Crystal, Space group, System, observed, Theory, Remark, Result
Ca2ZrTiO6, P4/mmm, -, -, DFT-PBE, -, average electron effective mass 0.59 m₀
BaAg2ZrTe4, Cmm2, at 4 GPa, -, DFT-PBE, -, average electron effective mass 0.34 m₀
Ga3AlO6, Cm, -1% uniaxial strain along [001], -, SevenNet-0+D3(BJ) (machine-learned potential), -, V/N 10.3 Å^3/atom
2H-Si0.5Ge0.5, -, -, "Si0.5Ge0.5 (diamond-type random alloy, Fd-3m): highest zone-centre phonon = 490 cm⁻¹ (film, 300 K, Raman scattering)", DFT-PBEsol, without LO-TO splitting, highest-frequency Γ mode without LO–TO splitting 404 cm⁻¹
CoAl, P3m1, -, -, DFT-PBE, -, "near-Fermi-level density of states (DOS, window half-width ≈ 0.2 eV) 0.886 states/eV per atom; Fermi-surface average of vF 2.449 10⁵ m/s; spin polarisation of the electronic states near the Fermi level -48.16 %; maximum local spin moment 1.380 μB"
ordered Cd0.25Mg0.75O, Cm, -, -, DFT-PBEsol, -, density 4.019 g/cm3; average nearest-neighbor distance ⟨dNN⟩ 2.000 Å; a-axis lattice constant 10.52 Å; b lattice parameter 6.717 Å; lattice parameter c 7.833 Å; β angle of the conventional unit cell 131.9 deg
ordered Al0.5Ga0.5P, P-4m2, -, -, DFT-PBE, -, hole effective mass mh* harmonically averaged over directions 0.273 m₀; polycrystalline shear modulus in the Voigt-Reuss-Hill approximation 49.10 GPa; isotropic Young's modulus in the Voigt–Reuss–Hill (VRH) scheme 122.2 GPa; single-crystal elastic constant C11 154.2 GPa; single-crystal elastic constant C12 28.25 GPa
NiPd, Pm-3m, under 1.5 GPa pressure, -, MACE-MPA-0 (machine-learned potential), -, V/N 13.2 Å^3/atom